Task: estimate the r2SCAN meta-GGA result for hexagonal Mn3Sn (space group P63/mmc).
Answer: average volume per atom 16 Å³ per atom
In the lab, it shows a volume of 15.77 Å³/atom (diffraction).

Task: estimate the r2SCAN meta-GGA result for KPd5Ge3 (space group Cmcm).
Answer: average volume per atom 19 Å³ per atom

Q: What does r2SCAN meta-GGA give for Ta19O20 (space group Cmmm)?
A: The average volume per atom is 12 Å³ per atom.

Task: estimate the r²SCAN+rVV10 result for RbPrSe4 (space group P4/nbm).
Answer: average volume per atom 29 Å³ per atom

Task: estimate the r2SCAN meta-GGA result for CaInN (space group Pmma).
Answer: average volume per atom 19 Å³ per atom

Task: estimate the r²SCAN+rVV10 result for CuBF4 (space group Pbca).
Answer: average volume per atom 11 Å³ per atom

Task: estimate the DFT (PBEsol) result for Y4LaBaO8 (space group Pmn21).
Answer: average volume per atom 15 Å³ per atom

Q: What does r2SCAN meta-GGA give for MgK2O2 (space group Ibam)?
A: The average volume per atom is 17 Å³ per atom.

Q: What does r²SCAN+rVV10 give for monoclinic WZnSr2O6?
A: The average volume per atom is 12 Å³ per atom.
When it is measured, the volume is 12.52 Å³/atom (diffraction).

Q: What does r2SCAN meta-GGA give for Zr3Hf4SbO16 (space group P1)?
A: The average volume per atom is 12 Å³ per atom.

Q: What does r²SCAN+rVV10 give for rock-salt SnSe (space group Fm-3m)?
A: The average volume per atom is 27 Å³ per atom.
Experiment gives it a volume of 27.27 Å³/atom (diffraction).

Q: What does r2SCAN meta-GGA give for Ga7Ir3Ta20 (space group Pm)?
A: The average volume per atom is 17 Å³ per atom.

Q: What does r2SCAN meta-GGA give for HfYF7 (space group P21)?
A: The average volume per atom is 15 Å³ per atom.

Q: What does r2SCAN meta-GGA give for AcRh2Ge2 (space group P4/nmm)?
A: The average volume per atom is 19 Å³ per atom.

Q: What does HSE06+D3 give for Al3CsSb2Te2 (space group R3m)?
A: The average volume per atom is 33 Å³ per atom.

Task: estimate the r2SCAN meta-GGA result for Cu4NiGa3Te8 (space group P-4).
Answer: average volume per atom 27 Å³ per atom

Task: estimate the r2SCAN meta-GGA result for Re7Os (space group Fm-3m).
Answer: average volume per atom 15 Å³ per atom

Q: What does r²SCAN+rVV10 give for GeSi2 (space group C2221)?
A: The average volume per atom is 23 Å³ per atom.

Task: estimate the r2SCAN meta-GGA result for ZrPtCe3O9 (space group Fmmm).
Answer: average volume per atom 13 Å³ per atom

Q: What does DFT (PBEsol) give for GdNi4Si (space group Cmmm)?
A: The average volume per atom is 13 Å³ per atom.

Task: estimate the r2SCAN meta-GGA result for KNa3Al4Te6 (space group C2/m).
Answer: average volume per atom 32 Å³ per atom

Task: estimate the r2SCAN meta-GGA result for Ti3VC4 (space group Pm-3m).
Answer: average volume per atom 10 Å³ per atom

Task: estimate the r²SCAN+rVV10 result for CaNiSi2 (space group Cmcm).
Answer: average volume per atom 17 Å³ per atom

Q: What does r²SCAN+U give for W12In11CuO48 (space group Fmmm)?
A: The average volume per atom is 12 Å³ per atom.